Calculated properties

Calculations on ZnAuZrMg in F-43m with DFT-PBEsol yield an elastic modulus C44 of 66.90 GPa, a Poisson's ratio (Hill) of 0.328, a longitudinal sound velocity v_l (polycrystalline) of 4.390 km s⁻¹, an aggregate shear-wave velocity V_S of 2.223 km s⁻¹ and an elastic-constant Debye temperature T_D of 284.4 K.
With SevenNet-l3i5 (machine-learned potential), we obtain for TiMo2Si3 in Amm2 a volume per atom of 14.2 Å³ per atom.
Calculations on SiGe in P4322 (uniaxial strain ε = -1.2% along [001]) with WC yield a theoretical minimum vertical band gap of 0.298 eV.
Calculations on AuNi in P4/nmm (at 2 GPa) with DFT-PBEsol yield a DOS near E_F (about ±0.2 eV) of 1.052 states/eV per atom, a mean carrier speed at the Fermi energy of 2.376 10⁵ m/s, a DOS spin polarization near E_F of -62.81 % and a maximum local spin moment of 0.513 μB.
Calculations on B5N2P2As in Imm2 with MACE-MPA-0 (machine-learned potential) (remark: doubtful: it relaxed to a cell whose proportions differ from the given one's by over 8%; without LO-TO splitting) yield a highest-frequency Γ mode without LO–TO splitting of 865 cm⁻¹.
With HSE12s+SOC, we obtain for LiCa in Pm-3m (remark: without LO-TO splitting) a highest-frequency Γ mode without LO–TO splitting of 255 cm⁻¹.
With SCAN, we obtain for Mo2Ti2Se5Te3 in P3m1 a DOS near E_F (about ±0.4 eV) of 0.311 states/eV per atom.
Calculations on Ru3Ti2Ta in P4/mmm with PET-OMAD-S (machine-learned potential) yield a formation energy of -0.61 eV/atom.
Calculations on Ga2Ru in Fddd ((100) plane strained biaxially by -1%) with SCAN yield a theoretical band gap E_g of 0.40 eV. Experimentally, unstrained Ga2Ru (Fddd) has a band gap of 0.36 eV (polycrystal, 95% dense, Arrhenius fit of resistivity above 500 K).
Calculations on GaCa2AgSe4 in I-42m with PBE0 yield a theoretical band gap E_g of 2.97 eV.
Calculations on Nb2SiP in P4mm with DFT-PBEsol yield a bulk modulus of 163 GPa.
Calculations on TiRhPdCu in Pmmm with DFT-r2SCAN yield an electron-phonon coupling strength λ of 0.097 and an electronic mean free path ℓ at room temperature of 26.72 nm.
Calculations on MoAl in P4/nmm with DFT-PBEsol yield a DOS near E_F (about ±0.2 eV) of 0.492 states/eV per atom, a mean carrier speed at the Fermi energy of 4.531 10⁵ m/s, a G_VRH of 105.1 GPa, a Young's modulus (Voigt–Reuss–Hill average) of 263.2 GPa, an elastic modulus C11 of 302.1 GPa and an elastic modulus C12 of 101.3 GPa.
Calculations on AlLuY2O6 in R-3 ((10-10) plane strained biaxially by +2%) with r2SCAN+D3(BJ)-ATM yield a theoretical minimum vertical band gap of 4.813 eV.
With DFT-r2SCAN, we obtain for SnZnMg6 in Amm2 an electrical resistivity at 300 K of 17.2 μΩ cm.
Calculations on AgHSe in Aem2 with HISS yield a theoretical minimum vertical band gap of 2.724 eV.
Calculations on In2Al2AsSb3 in P-4m2 with DFT-HSE06 yield a theoretical minimum vertical band gap of 0.859 eV.
Calculations on Nb2TiCN2 in I4/mmm with PET-MAD-S 1.6 (machine-learned potential) yield a min. optical phonon freq. at Γ (imag. as negative) of 125.3 cm⁻¹.
Calculations on ZnTiGe in P-6m2 with LDA (VWN) yield a DOS near E_F (about ±0.2 eV) of 0.718 states/eV per atom and a mean carrier speed at the Fermi energy of 3.112 10⁵ m/s.
With r2SCAN+rVV10, we obtain for ilmenite TiNiO3 in R-3 (uniaxial strain ε = +4.5% along [1-100]) (remark: not the ground state) a magnetization M of 0.40 μ_B/atom. When unstrained TiNiO3 (R-3) is measured, the saturation moment per atom is 0.446 μB (in a saturating field, 1.5 K, pulsed-field magnetisation).
With HISS, we obtain for In2Au in Fm-3m (uniaxial strain ε = -1.6% along [111]) a DOS near E_F (about ±0.2 eV) of 0.284 states/eV per atom, a mean carrier speed at the Fermi energy of 14.21 10⁵ m/s, a strain-induced change in total energy of 2.354 meV per atom and a σ_uniaxial (tensile > 0) of -1.857 GPa.
Calculations on 3R-MoSSe in R3m ((0001) plane strained biaxially by +0.75%) with DFT (LDA) yield a theoretical band gap E_g of 0.72 eV. As measured, MoSSe (P3m1) has an optical gap of 1.68 eV (film, 1 layer, photoluminescence).
Calculations on chalcopyrite AgInSe2 in I-42d with OFR2 yield a formation energy of -0.46 eV/atom. When it is measured, the formation enthalpy is -241.8 kJ/mol, or -0.6265 eV/atom.
With DFT-HSE06, we obtain for Cd2ZnHgTe4 in Pmm2 a formation energy of -0.52 eV/atom.
Calculations on Hf2BiNaO6 in R3 with HSE06+BSE yield a RI at 589 nm (incl. excitons) of 2.335.
With PET-OMAD-S (machine-learned potential), we obtain for MoTiTa2Si4 in Pmm2 a formation energy of -0.40 eV/atom.
With M06-SX, we obtain for Al3Ga3TeSe2S3 in P31m a theoretical band gap E_g of 2.15 eV.
With BEEF-vdW, we obtain for Hf2SSe2Te in P3m1 a bulk modulus of 19 GPa.
With PET-OMAD-S (machine-learned potential), we obtain for Al2InSb3 in Pmn21 a formation energy of -0.10 eV/atom.
With DFT-HSE06, we obtain for RbSbTe2 in R3m a theoretical minimum vertical band gap of 1.663 eV.
Calculations on CaSe2 in Cmcm with r2SCAN+D3(BJ) yield a formation energy of -1.37 eV/atom.
With PBEsol+SOC, we obtain for Ba2Pt in R-3m a DOS near E_F (about ±0.2 eV) of 0.535 states/eV per atom and a mean carrier speed at the Fermi energy of 4.103 10⁵ m/s.